DFT-HSE06 predicts that rhombohedral YGaB2O6 [#148] has a calculated E_g of 7.0 eV.

r2SCAN+SOC gives La3CuSnS7 [P63] a calculated E_g of 2.2 eV.

DFT-PBEsol predicts that orthorhombic Sc2Ga3 [#71] (+1.5% biaxial strain parallel to (100)) has a calculated E_g of 0.0 eV.

DFT-r2SCAN predicts that orthorhombic Hf3Ir2PdZnIn2 [#38] has a calculated E_g of 0.0 eV.

DFT-PBEsol predicts that monoclinic MnMoFe2As4 [#6] has a calculated E_g of 0.0 eV.

DFT-HSE06 predicts that orthorhombic Ti3Ga [#63] (with the lattice vectors of Ti3Pb) has a calculated E_g of 0.0 eV.

DFT-r2SCAN gives tetragonal Ag2Bi2ZrO4Se2 [#139] (+1.5% biaxial strain parallel to (001)) a calculated E_g of 0.8 eV.

DFT-HSE06 predicts that rhombohedral Rh4CoSi2 [#166] (parallel spins) has a calculated E_g of 0.0 eV.

r2SCAN-L gives CaWF6 [Fm-3m] a calculated E_g of 0.0 eV.

v2-sregTM gives orthorhombic Sr2Fe4GeP3 [#38] a calculated E_g of 0.0 eV.

DFT-HSE06 gives rhombohedral Cu3Se2 [#155] (+2.4% biaxial strain parallel to (0001)) a calculated E_g of 0.0 eV.

r2SCAN+D3(BJ) gives monoclinic AgSbS16F6 [#15] (under 1 GPa) a calculated E_g of 2.7 eV.

rev-vdW-DF2 predicts that tetragonal Li2TeS4 [#121] has a calculated E_g of 1.4 eV.

DFT-HSE06 predicts that orthorhombic cadmium tin arsenide (CdSnAs2) [#38] has a calculated E_g of 0.0 eV. In the lab, CdSnAs2 (I-42d) shows a band gap of 0.26 eV.

rev-vdW-DF2 predicts that trigonal AlGeTe3 [#162] has a calculated E_g of 0.9 eV.

DD-RSH-CAM predicts that CI3F3Si [C2/m] (at 4.5 GPa) has a calculated E_g of 4.6 eV.

r2SCANh predicts that monoclinic Ca4MgCdP2As2 [#8] (+1% biaxial strain parallel to (001)) has a calculated E_g of 2.1 eV.

SCAN gives cubic K2HfPoO6 [#225] a calculated E_g of 0.9 eV.

HSE06+D3(BJ) gives tetragonal TaNbSe [#107] a calculated E_g of 0.0 eV.

rMS-RPBEl gives triclinic Cs2AlGaC4O12 [#2] a calculated E_g of 4.4 eV.

DFT-r2SCAN gives stannite copper cadmium tin sulfide a calculated E_g of 0.3 eV. Experimentally, it has a band gap of 1.29 eV (stannite, direct).

TASK gives tetragonal Cs4RbAuO2Te [#123] a calculated E_g of 2.9 eV.

N12 predicts that Cu2TiS3 [Cc] (on the lattice of Cu2SnS3) has a calculated E_g of 0.6 eV.

LDA (VWN) predicts that D03-ordered triiron aluminide (uniaxially strained by +1.5% along [110], zero transverse strain) has a calculated E_g of 0.0 eV. Experiment gives unstrained Fe3Al (Fm-3m) a band gap of 0 eV (metallic, no gap).

optB88-vdW predicts that orthorhombic CaCuO2 [#59] (remark: doubtful: it relaxed to a cell whose proportions differ from the given one's by over 8%) has a calculated E_g of 0.0 eV. Experimentally, CaCuO2 (P4/mmm) has a band gap of 1.5 eV.

r2SCAN+SOC gives orthorhombic Sc2Zn3Si [#69] a calculated E_g of 0.0 eV.

SOGGA11 predicts that hexagonal Ti4AuC2As [#187] (under uniaxial strain of +4.5% in the [11-20] direction) has a calculated E_g of 0.0 eV.

DFT-HSE06 gives cubic MgPtNiIn [#216] (under uniaxial strain of +1% in the [111] direction) a calculated E_g of 0.0 eV.

DFT-HSE06 gives orthorhombic NbTa2Ge2Si4 [#42] a calculated E_g of 0.0 eV.

PBEsol0 gives triclinic Ba4Cu4TeSSe4 [#2] a calculated E_g of 2.4 eV.

HISS gives rhombohedral Mo6Pt7 [#166] (with the lattice vectors of Ta6Pt7) a calculated E_g of 0.0 eV.

DFT-PBEsol gives tetragonal Ba2In5Al3 [#115] ((001) biaxial strain, ε_∥ = +1.5%, ε_⊥ = 0) a calculated E_g of 0.0 eV.